Computed values

Task: estimate the HSE06 result for HgCuCsSe2 [I-4m2, tetragonal].
Answer: computed electronic band gap 1.36 eV

Task: estimate the r2SCAN+U result for vanadium(II) oxide [C2/m, monoclinic].
Answer: E_f -2.10 eV/atom
In the lab, VO (Fm-3m) shows a formation enthalpy of -430.95 kJ/mol (298 K).

Task: estimate the r2SCAN result for Re8Mo3K5O31 [Amm2, orthorhombic] (remark: the magnetic order is undecided).
Answer: maximum magnetic moment on an individual atom 0.27 μB, μ0M 0.03 T and spin polarization ratio at the Fermi energy (absolute value) 6 %

Q: What does r2SCAN give for Ta3Ti2Ba2O9 [P4/mmm, tetragonal] (remark: the magnetic order is undecided)?
A: The maximum magnetic moment on an individual atom is 0.09 μB, the μ0M is 0.02 T, the spin polarization ratio at the Fermi energy (absolute value) is 8 % and the lowest energy among non-FM spin configurations, referenced to FM is 0.0 meV per magnetic atom.

Q: What does r2SCAN give for LuTiO2 [Fm-3m]?
A: The maximum magnetic moment on an individual atom is 0.76 μB, the μ0M is 0.27 T, the spin polarization ratio at the Fermi energy (absolute value) is 100 % and the lowest energy among non-FM spin configurations, referenced to FM is 5 meV per magnetic atom.

Q: What does r2SCAN give for CuYTe2 [R3m, rhombohedral]?
A: The E_f is -1.05 eV/atom.

Task: estimate the r2SCAN+U result for FeMnKO4 [P1, triclinic] (remark: the magnetic order is undecided).
Answer: magnetic moment per atom 0.29 μB per atom

Q: What does PBEsol+DMFT at 600 K, paramagnetic give for NiRe2O8 [C2/m]?
A: The maximum instantaneous local moment along a single axis (DMFT) is 1.89 μB, the largest persistent on-site moment along one axis in the paramagnetic DMFT solution is 1.8 μB and the paramagnetic DFT+DMFT gap is 3.4 eV.

Task: estimate the r2SCAN+rVV10 result for AlBS3 [C2/m, monoclinic].
Answer: E_f -0.75 eV/atom

Q: What does r2SCAN+U give for RbPdCrF6 [P42/mmc]?
A: The calculated density is 4.31 g/cm^3.

Task: estimate the PBE result for Mg3Dy [P63/mmc, hexagonal].
Answer: calculated density 3.90 g/cm^3, decomposition energy (negative if stable) 7 meV per atom and D(EF) 0.84 per eV per atom

Q: What does PBE give for gallium(III) phosphate [Cmcm, orthorhombic]?
A: The volume is 10.8 Å³/atom.
When GaPO4 (P3121) is measured, the volume is 12.74 Å³/atom (293 K, diffraction).

Task: estimate the r2SCAN result for CsPd2As2 [P4/mmm].
Answer: calculated density 6.35 g/cm^3, cohesive energy (E_coh) 3.37 eV/atom and D(EF) 0.84 per eV per atom

Task: estimate the r2SCAN result for Lu3GeB [Pm-3m].
Answer: E_f -0.46 eV/atom

Task: estimate the r2SCAN+rVV10 result for TiFeS2 [P-3m1, trigonal].
Answer: computed electronic band gap 0.00 eV

Q: What does r2SCAN give for BiPm [F-43m, cubic] (spin-unpolarized)?
A: The E_f is -0.65 eV/atom.

Task: estimate the r2SCAN result for Bi2OSe2 [Pnma, orthorhombic].
Answer: E_f -0.71 eV/atom

Q: What does PBE give for ScNi5 [P6/mmm]?
A: The magnetic moment per atom is 0.25 μB per atom.

Q: What does r2SCAN give for sodium cobalt diphosphate [C2/c, monoclinic]?
A: The magnetic moment per atom is 0.00 μB per atom.

Q: What does r2SCAN give for NiTaSi [P-62m, hexagonal]?
A: The B0 is 230 GPa.

Task: estimate the r2SCAN+U result for VAgF7 [Cmcm, orthorhombic].
Answer: maximum magnetic moment on an individual atom 0.49 μB, μ0M 0.00 T and lowest energy among non-FM spin configurations, referenced to FM -32.2 meV per magnetic atom

Task: estimate the r2SCAN result for Be15Os8Hf6 [Fm-3m, cubic].
Answer: E_f -0.29 eV/atom

Task: estimate the r2SCAN result for HgAcCsTe3 [Cmcm, orthorhombic].
Answer: volume 42.5 Å³/atom

Q: What does HSE06 give for KCuWS4 [I-4]?
A: The computed minimum direct band gap is 2.90 eV.

Q: What does HSE06 give for TlLuF4 [Pbcm]?
A: The volume is 19.4 Å³/atom.

Q: What does r2SCAN give for lithium beryllium phosphate [I-4, tetragonal]?
A: The calculated density is 2.70 g/cm^3 and the cohesive energy (E_coh) is 5.56 eV/atom.

Q: What does r2SCAN+rVV10 give for UNi3O6 [P-1, triclinic]?
A: The E_f is -1.99 eV/atom.

Task: estimate the r2SCAN result for Mn2Sr8As2O7 [R-3m, rhombohedral].
Answer: calculated density 5.06 g/cm^3, decomposition energy (negative if stable) 95 meV per atom and cohesive energy (E_coh) 4.79 eV/atom

Q: What does r2SCAN+rVV10 give for TaICl3 [Immm, orthorhombic]?
A: The computed minimum direct band gap is 1.45 eV.

Q: What does r2SCAN+rVV10 give for Ba2AgSbO6 [I4/m, tetragonal]?
A: The magnetic moment per atom is 0.00 μB per atom.

Task: estimate the r2SCAN result for W3MoB4 [Pmm2].
Answer: magnetic moment per atom 0.00 μB per atom

Q: What does DD-r2SCANH with spin-orbit coupling give for cubic strontium titanium trioxide [Pm-3m, cubic]?
A: The excess of the smallest direct bandgap over the fundamental bandgap at the DD-r2SCANH level is 0.35 eV.